First-principles data

With PBEsol, we obtain for MgHgTe2 [P3m1] (at 3 GPa) (remark: without LO-TO splitting) a highest phonon wavenumber at q = 0 (without LO–TO splitting) of 272 cm⁻¹.

Calculations on barium copper selenide (BaCu₂Se₂) [I4/mmm, tetragonal] with HSE06 yield a calculated band gap of 1.3 eV. In experiments on BaCu2Se2 (Pnma), the band gap is 1.63 eV (diffuse reflectance).

With r²SCAN+SOC, we obtain for HfZrLi₂ intermetallic [P4mm, tetragonal] a V/N of 22 Å3/atom.

Calculations on Hf2N2Se [Immm] with PBEsol yield a V/N of 17 Å3/atom.

Calculations on Hf2MoNi [P4/mmm] with LDA yield a density of electronic states g(E) within roughly 0.2 eV on either side of the Fermi level of 0.828 states/eV per atom and a mean magnitude of the group velocity on the Fermi surface of 3.563 10⁵ m/s.

With r²SCAN, we obtain for famatinite Cu3SbS4 [I-42m] (+2% uniaxial strain along [100], other dimensions held) (remark: without LO-TO splitting) a highest phonon wavenumber at q = 0 (without LO–TO splitting) of 306 cm⁻¹. Experiment gives Cu3SbS4 (I-42m) a highest zone-centre phonon of 344 cm⁻¹ (film, Raman).

With HSE06, we obtain for cadmium oxide [I4/m, tetragonal] (+3.6% uniaxial strain along [100], other dimensions held) a calculated band gap of 1.5 eV. In experiments on unstrained CdO (phase not stated), the optical gap is 2.1 eV (table mostly from optical gaps).

With PBEsol, we obtain for Sc₂SbBi [P6₃/mmc, hexagonal] an elastic constant C33 of 106.0 GPa, an elastic constant C44 of 58.48 GPa, a ν_VRH of 0.279, a polycrystalline P-wave velocity of 4.107 km s⁻¹, a polycrystalline shear wave velocity of 2.276 km s⁻¹ and a Debye temperature from elastic constants of 256.2 K.

With PET-MAD-S 1.6 (machine-learned potential), we obtain for Ca2HgCuP2 [P-6m2] a Voigt–Reuss–Hill shear modulus of 24.90 GPa, a Young's modulus (Voigt–Reuss–Hill average) of 65.95 GPa, an elastic constant C11 of 109.4 GPa, an elastic constant C12 of 68.03 GPa, an elastic constant C13 of 40.79 GPa and an elastic constant C33 of 71.50 GPa.

Calculations on tantalum germanide (TaGe) [Cmcm, orthorhombic] (on the lattice of HfGe) with HSE06 yield a calculated band gap of 0.0 eV.

With HSE06+D3, we obtain for GaCl3 [P-1] (at 1.5 GPa) a calculated E_g^dir of 5.445 eV.

Calculations on titanium rhodium platinum silicide (Ti₂RhPtSi₂) [P-6m2, hexagonal] with PBEsol yield a bulk elastic modulus of 202 GPa.